We ran GGA-PBE on LaY3Al4O12 (Im-3m) (remark: doubtful: it includes the strain energy of another functional's geometry) and found that its heat of formation is -3.2 eV/atom.
When a two-dimensional (2D) nanosheet of graphite (carbon) (P6_3/mmc, #194) (N = 3 layers) is calculated with rev-vdW-DF2, the work function φ is 4.5 eV. As measured, C (graphene monolayer, P63/mmc) has a work function of 4.4 eV (monolayer, UPS).